1. cubic MgZrPdAl in F4̄3m, No. 216: GGA-PBEsol lowest optical phonon frequency at Γ (imaginary shown as negative) 106.4 cm-1
2. tetragonal BaZrIr in P4/nmm, No. 129: r²SCAN heat of formation -0.56 eV per atom
3. L12 TiIr₃, (001) biaxial strain, ε = -1%: SevenNet-0 (machine-learned potential) (remark: without LO-TO splitting) highest optical phonon frequency at Γ 177 cm-1
4. monoclinic GaBrI₂ in C2/m, No. 12, pressurized to 1.5 GPa: HSE06+D3 lattice parameter a 12.92 Å, length of lattice vector b 7.319 Å, lattice parameter c 7.776 Å, ρ_calc 4.561 g/cc, mean nearest-neighbour distance 2.465 Å, shortest I nearest-neighbour distance 2.460 Å
5. rhombohedral BiGaSb₂S₆ in R3m, No. 160, fixed BiInSb₂S₆ cell: HSE06+D3(BJ) lowest optical phonon frequency at Γ (imaginary shown as negative) -46.93 cm-1
6. monoclinic ordered AlSiTe₀.₇₅S₀.₂₅ in Pm, No. 6: rVV10 heat of formation -0.35 eV per atom
7. rhombohedral ScLiS₂ in R3m, No. 160: r²SCAN (remark: without LO-TO splitting) highest optical phonon frequency at Γ 459 cm-1
8. tetragonal SrPtGa₃ in I4mm, No. 107: GGA-PBEsol c33 131.9 GPa, c44 35.14 GPa, isotropically averaged Drude plasma energy 5.564 eV, basal-plane Drude plasma energy ħω_p 5.899 eV, intraband plasma energy for polarisation parallel to the c axis 4.823 eV, mean ρ0 × λ over crystal directions 12.24 10⁻¹⁶ Ω m²
9. wurtzite ZnS in P63mc, +2.25% shear strain between [0001] and [1-100]: SG4 theoretical bandgap energy 2.19 eV [experiment: unstrained ZnS (2H, P63mc): band gap 3.91 eV (2 K, gap at Gamma)]
10. tetragonal VAu₄ in I4/mmm, No. 139, (001) biaxial strain, ε = -3%: HSE theoretical bandgap energy 0.00 eV
11. orthorhombic BaZrO₃ in Imma, No. 74, fixed SrZrO₃ cell: HSE theoretical min. direct gap 4.983 eV [experiment: unstrained BaZrO3 (cubic perovskite, Pm-3m): smallest direct gap 4.89 eV (UV-visible transmittance)]
12. MgHg2Cl6 in C2/m: rVV10 (remark: without LO-TO splitting) highest optical phonon frequency at Γ 272 cm-1
13. cubic BNbO₄ in F4̄3m, No. 216: HSE theoretical min. direct gap 6.331 eV
14. BaLuCu2Ge2 in P-3m1: HSE (remark: doubtful: it includes the strain energy of another functional's geometry) heat of formation -0.58 eV per atom
15. CaYCo2Ge2 in P-3m1: r²SCAN (remark: doubtful: it relaxed to a cell whose proportions differ from the given one's by over 8%; without LO-TO splitting) highest optical phonon frequency at Γ 278 cm-1
16. cubic LiTaOsGe in F4̄3m, No. 216: WC volume per atom 14.2 Å³ per atom